Computed values

Calculations on chalcopyrite ZnSnAs2 with r2SCAN+rVV10 yield a volume of 25.0 Å³ per atom. In the lab, it shows a volume of 25.04 Å³/atom (diffraction).

Calculations on MnCo2Al8 in Cmmm with r2SCAN meta-GGA yield a ρ of 3.60 g/cm³, an energy above the convex hull of competing phases of 176 meV per atom, an atomization energy per atom of 3.93 eV/atom and a density of states at the Fermi level of 0.33 per eV per atom.

With r2SCAN meta-GGA, we obtain for Sr2BeP2 in Cmc2_1 a formation enthalpy of -1.06 eV/atom.

With the study of doping limits (r2SCAN+rVV10, against HSE06's band edges), we obtain for Ge4Te3S in P2/c an n-type pinning energy below the CBM of 0.725 eV and a lowest Fermi level attainable by p-type doping, referenced to the VBM of -0.62 eV.